First-principles data

| crystal | space group | case | theory | remark | net spin moment [μB per atom] | expt. |
|---|---|---|---|---|---|---|
| Gd3AlP3 | Cmce | - | PBE+U | - | 3.12 | - |
| BeMnSe2 | I-42d, no. 122 | on the lattice of MgBeSe2 | PBEsol | - | 1.25 | - |
| Co6WTa | Pmm2, no. 25 | -2% biaxial strain in the (001) plane | PBEsol | - | 0.27 | - |
| InPt6Mn | P4/mmm, no. 123 | +1.8% shear strain between [110] and [001] | PBEsol | - | 0.51 | - |
| NiPdFe | I4mm, no. 107 | - | PBEsol | - | 1.24 | - |
| Ga2CdCoSr | P4/mmm, no. 123 | on the lattice of SrCoZnGa2 | r2SCAN | doubtful: the cells may be in different spin or electronic states, so their differences needn't come from the stated change | 0.22 | - |
| CuAlF5 | Immm | - | optB88-vdW | - | 0.14 | - |
| Fe3MgO4 | Pm-3m, no. 221 | spins up-up-down | PBEsol | - | 0.50 | - |
| Pt2NpGe2 | I4/mmm, no. 139 | - | PBEsol+SOC | not the ground state | 0.70 | - |
| Fe3MoB4 | Cc, no. 9 | - | PBEsol | - | 0.32 | - |
| Sc2Ni9Ga | P4/mmm | - | LDA | - | 0.06 | - |
| VTiHfSe6 | Cm, no. 8 | - | BEEF-vdW | - | 0.14 | - |
| Ni2Mn | C2/m, no. 12 | +0.75% uniaxial strain along [010] | r2SCAN | - | 0.00 | - |
| Sr2Cr2O5 | Pmmm | - | r2SCAN | - | 0.67 | - |
| Ba2FePbO6 | Fm-3m | at 9 GPa | TM | not the ground state | 0.35 | - |
| Zn2Mn2HgSTe4 | P1, no. 1 | - | B1WC | - | 1.00 | - |
| Ni2VTe6 | C2/m, no. 12 | at 1.5 GPa | rVV10 | - | 0.20 | - |
| Mn6Hf2B | Fm-3m, no. 225 | - | PBEsol | - | 1.17 | - |
| GaCo2V | Pm-3m, no. 221 | - | PBEsol | - | 0.50 | GaCo2V (L2_1 cubic full Heusler, Fm-3m): saturation moment per atom = 0.4825 μB (0 K, vibrating sample magnetometry) |
| Cu3SF8 | C222 | - | r2SCAN | - | 0.08 | - |
| NiCu5Co4 | P2/m, no. 10 | - | EV93 | - | 0.73 | - |
| Al2Fe3Ti | P4/mmm, no. 123 | - | r2SCAN | - | 0.37 | - |
| TlMoOCl4 | C2, no. 5 | +1% uniaxial strain along [001] | r2SCAN | - | 0.14 | - |
| MnCoSn2 | P6/mmm | spins up-up-down | PBEsol | - | 0.17 | - |